Within LDA, TaPdIn (Cmcm) is found to have a density of states within about 0.2 eV of the Fermi energy of 0.444 states/eV per atom. Within r²SCAN, HfWCS (P6̄m2) is found to have a calculated energy gap of 0.00 eV. Within r2SCAN+rVV10+SOC, WO3 (Pbcn) (at 12 GPa) is found to have an average volume per atom of 11.6 Å^3/atom. When WO3 (P21/c) at ambient pressure is measured, the volume is 13.22 Å³/atom (diffraction). ordered Zr₀.₇₅Ti₀.₂₅Si (Cm) was studied in GGA-PBEsol (remark: doubtful: it relaxed to a cell whose proportions differ from the given one's by over 8%), where its isotropic aggregate VP equals 7.192 km/s, its transverse sound velocity vt of the polycrystalline aggregate equals 4.225 km/s and its Debye temperature (elastic) equals 546.1 K. Within PET-OMat-S (machine-learned potential), Ti₅Co (P4/mmm) (remark: without LO-TO splitting) is found to have a maximum zone-center phonon frequency (no LO-TO splitting) of 282 cm⁻¹. Within LDA, ZrAl₂Mn₃ (P4/mmm) (remark: doubtful: it relaxed to a cell whose proportions differ from the given one's by over 8%) is found to have an average volume per atom of 13.2 Å^3/atom. WNi₂ (Cmcm) was studied in r2SCAN-L, where its density of states within about 0.2 eV of the Fermi energy equals 0.446 states/eV per atom. Ag₂HgSiSe₄ (I4̄2m) was studied in PBEsol+D3(BJ), where its calculated energy gap equals 0.00 eV. MgZn6O7 (R3m) was studied in GGA-PBEsol, where its Debye temperature (elastic) equals 407.2 K. Ag₂Bi₂O₂SSe (P4mm) was studied in rVV10, where its average volume per atom equals 19.3 Å^3/atom. NaCd₂AlS₄ (I4̄2m) was studied in HSE06, where its bulk modulus B0 equals 51 GPa. Within r²SCAN, Au2Zn (Cmc21) is found to have a formation enthalpy of -0.15 eV/atom. SrMgPtGe2 (I-4m2) (+1.5% biaxial strain in the (001) plane) was studied in BEEF-vdW, where its average volume per atom equals 21.7 Å^3/atom. ordered LiIn₀.₇₅Ga₀.₂₅ (P4/mmm) was studied in PET-OMat-S (machine-learned potential) (remark: doubtful: it relaxed to a cell whose proportions differ from the given one's by over 8%), where its bulk modulus B0 equals 31 GPa. InHI (Immm) was studied in HSE06, where its calculated direct gap Eg,dir equals 2.119 eV. Within HSE06, ordered Zr₃Sn₀.₅Si₀.₅ (Pm3̄) is found to have a formation enthalpy of -0.34 eV/atom. H₂InIBr₄ (P1) was studied in rVV10, where its Hill-averaged shear modulus GH equals 4.83 GPa, its aggregate Young's modulus Y (VRH) equals 12.37 GPa, its highest Γ-point phonon frequency of the simulation cell equals 1988 cm⁻¹, its energy of mixing ΔE_mix (reference states: H₂InI₅ and H₂InBr₅, both in space group P1) equals 11.90 meV atom⁻¹ and its polycrystalline Poisson's ratio ν (Hill average) equals 0.280. YCu3Ga2 (Cmmm) was studied in HSE06, where its calculated energy gap equals 0.00 eV. PtAu (Pm3̄m) was studied in BEEF-vdW, where its density of states within about 0.2 eV of the Fermi energy equals 0.873 states/eV per atom and its ⟨vF⟩ equals 4.212 10⁵ m/s. Within r2SCAN+D3(BJ), Cu₂TeBr₆ (R3̄) (-2.4% strain applied along the [11̄00] axis) is found to have a lowest zone-centre optic mode frequency (negative when imaginary) of 43.01 cm⁻¹. K₃MgCuBiO₆ (C2) was studied in PET-OMat-S (machine-learned potential), where its average volume per atom equals 14.3 Å^3/atom. Within GGA-PBEsol, LaZr₅Al₄ (P4/mmm) is found to have an elastic tensor component C33 of 130.2 GPa, an elastic tensor component C44 of 58.92 GPa, a polycrystalline Poisson's ratio ν (Hill average) of 0.295, an isotropic aggregate VP of 5.118 km/s, a transverse sound velocity vt of the polycrystalline aggregate of 2.758 km/s and a Debye temperature (elastic) of 336.6 K. Within r²SCAN, NbMoSi₂ (Imm2) is found to have a density of states within about 0.2 eV of the Fermi energy of 0.569 states/eV per atom, a ⟨vF⟩ of 3.353 10⁵ m/s, a Drude ħω_p (rms average over x, y and z) of 3.612 eV and a ρ0λ averaged over transport directions of 15.42 10⁻¹⁶ Ω m². Within HSE03, SrPd₂Si₂ (I4/mmm) is found to have an average volume per atom of 18.5 Å^3/atom. InB4P4Sb (I-4) was studied in LDA, where its formation enthalpy equals -0.09 eV/atom. K₃LuV₂O₈ (P3̄m1) was studied in GGA-PBEsol, where its lowest zone-centre optic mode frequency (negative when imaginary) equals 24.25 cm⁻¹. Within r²SCAN, SrAl2Te4 (P4/nbm) is found to have an average volume per atom of 33.8 Å^3/atom. KHSe (R3m) was studied in PET-OMAD-S (machine-learned potential), where its lowest zone-centre optic mode frequency (negative when imaginary) equals 86.16 cm⁻¹. Within SCAN+rVV10, Be2Si2BiSb3 (C2) is found to have an electron effective mass m* of 0.30 m_e. Within GGA-PBEsol, NiPd₂In₃ (P3̄m1) (same cell size and shape as Pd₂PtIn₃) (remark: without LO-TO splitting) is found to have a maximum zone-center phonon frequency (no LO-TO splitting) of 148 cm⁻¹. Within r²SCAN, delafossite AgAlO₂ (R3̄m) is found to have a bulk modulus B0 of 176 GPa. Within LDA, ZrNiP (P6̄m2) is found to have an average volume per atom of 14.1 Å^3/atom.